Computed values

We ran HSE06 on ordered In₀.₅Al₀.₅Te (No. 140) and found that its mean atomic volume is 30.9 Å^3/atom.
We ran r2SCAN on Cr₃AlC₂ (No. 187) (nonmagnetic calculation) and found that its mean atomic volume is 10.1 Å^3/atom.
When LaScTeO6 (P-31c) is calculated with r2SCAN, the mean atomic volume is 14.1 Å^3/atom.
We ran r2SCAN on NbTeSe (No. 160) and found that its mean atomic volume is 26.0 Å^3/atom.
We ran r2SCAN on lithium scandate (No. 166) and found that its mean atomic volume is 10.1 Å^3/atom.
We ran r2SCAN on Ti3Ta2C4 (C2/m) and found that its mean atomic volume is 11.6 Å^3/atom.
When GdMoO4Cl (C2/m) is calculated with r²SCAN+U, the mean atomic volume is 17.8 Å^3/atom.
When Hg4Te3Se (Pmn21) is calculated with r²SCAN+rVV10, the mean atomic volume is 33.3 Å^3/atom.
When MgMo₂O₄ (No. 227) is calculated with r²SCAN+U, the mean atomic volume is 12.1 Å^3/atom.
When monoclinic Nb₆C₅ is calculated with r2SCAN, the mean atomic volume is 12.2 Å^3/atom. Experimentally, it has a volume of 12.00 Å³/atom (diffraction).
When Pb₂Lu₂O₇ (No. 227) is calculated with r2SCAN, the mean atomic volume is 13.4 Å^3/atom.
When stannite CuZn₂GaS₄ is calculated with r2SCAN, the mean atomic volume is 19.1 Å^3/atom. In the lab, CuZn2GaS4 (I-42m) shows a volume of 19.03 Å³/atom (299 K, diffraction).
We ran r2SCAN on Ti₃SnO₈ (No. 65) and found that its mean atomic volume is 10.8 Å^3/atom.
We ran r2SCAN on B20 RuGe and found that its mean atomic volume is 14.4 Å^3/atom.
When phospham (No. 19) is calculated with r²SCAN+rVV10, the mean atomic volume is 9.4 Å^3/atom.
We ran r2SCAN on SnSb2Te4 (R-3m) and found that its mean atomic volume is 33.6 Å^3/atom. Experiment gives it a volume of 31.94 Å³/atom (diffraction).